{"compound": "Hf2NbAl", "space_group": "Cmcm", "method": "r2SCAN, Reuss's bound at 300 K", "r2SCAN-calculated K_Reuss at room temperature [GPa]": 123.2}
{"compound": "CoB", "space_group": "Pnma", "method": "r2SCAN, Reuss's bound at 300 K", "r2SCAN-calculated K_Reuss at room temperature [GPa]": 308.0}
{"compound": "MnCoZn2", "space_group": "Immm", "method": "r2SCAN, Reuss's bound at 300 K", "r2SCAN-calculated K_Reuss at room temperature [GPa]": 110.9}
{"compound": "La2Be2SiO7", "space_group": "P-42_1m", "method": "r2SCAN, Reuss's bound at 300 K", "r2SCAN-calculated K_Reuss at room temperature [GPa]": 151.9}
{"compound": "h-BN-type MgO", "method": "r2SCAN, Reuss's bound at 300 K", "r2SCAN-calculated K_Reuss at room temperature [GPa]": 131.0, "measured": "MgO (Fm-3m): bulk modulus = 162.8 GPa (298 K, isothermal)"}
{"compound": "Lu3Au3Bi4", "space_group": "I-43d", "method": "r2SCAN, Reuss's bound at 300 K", "r2SCAN-calculated K_Reuss at room temperature [GPa]": 75.1}
{"compound": "VMoMn2Si2", "space_group": "P-62m", "method": "r2SCAN, Reuss's bound at 300 K", "r2SCAN-calculated K_Reuss at room temperature [GPa]": 158.7}
{"compound": "RhBO3", "space_group": "P6_322", "method": "r2SCAN, Reuss's bound at 300 K", "r2SCAN-calculated K_Reuss at room temperature [GPa]": 212.4}
{"compound": "ZnCo2O4", "space_group": "R3m", "method": "r2SCAN, Reuss's bound at 300 K", "r2SCAN-calculated K_Reuss at room temperature [GPa]": 202.3}
{"compound": "ScTiCoZn", "space_group": "F-43m", "method": "r2SCAN, Reuss's bound at 300 K", "r2SCAN-calculated K_Reuss at room temperature [GPa]": 104.6}
{"compound": "RbBaSb", "space_group": "P6_3/mmc", "method": "r2SCAN, Reuss's bound at 300 K", "r2SCAN-calculated K_Reuss at room temperature [GPa]": 21.3}
{"compound": "Hf3ZrNb2Al2", "space_group": "Pmmm", "method": "r2SCAN, Reuss's bound at 300 K", "r2SCAN-calculated K_Reuss at room temperature [GPa]": 119.7}
{"compound": "Na5Ca4(AsO4)4F", "space_group": "I-4", "method": "r2SCAN, Reuss's bound at 300 K", "r2SCAN-calculated K_Reuss at room temperature [GPa]": 65.4}
{"compound": "theta-Al2O3", "method": "r2SCAN, Reuss's bound at 300 K", "r2SCAN-calculated K_Reuss at room temperature [GPa]": 197.9, "measured": "Al2O3 (R-3c): bulk modulus = 250 GPa (ceramic, hot-pressed, density 3.92 g/cm3, ultrasonic velocity)"}
{"compound": "Cu4AgSn", "space_group": "F-43m", "method": "r2SCAN, Reuss's bound at 300 K", "r2SCAN-calculated K_Reuss at room temperature [GPa]": 113.0}
{"compound": "AlB2-type ScB2", "space_group": "P6/mmm", "method": "r2SCAN, Reuss's bound at 300 K", "r2SCAN-calculated K_Reuss at room temperature [GPa]": 187.7, "measured": "bulk modulus = 196 GPa (powder, high-pressure X-ray diffraction)"}
{"compound": "BaLaOF3", "space_group": "P4/nmm", "method": "r2SCAN, Reuss's bound at 300 K", "r2SCAN-calculated K_Reuss at room temperature [GPa]": 80.7}
{"compound": "YAl(BO3)2", "space_group": "R-3", "method": "r2SCAN, Reuss's bound at 300 K", "r2SCAN-calculated K_Reuss at room temperature [GPa]": 170.0}
{"compound": "Zn3BeSi2O8", "space_group": "R3", "method": "r2SCAN, Reuss's bound at 300 K", "r2SCAN-calculated K_Reuss at room temperature [GPa]": 142.0}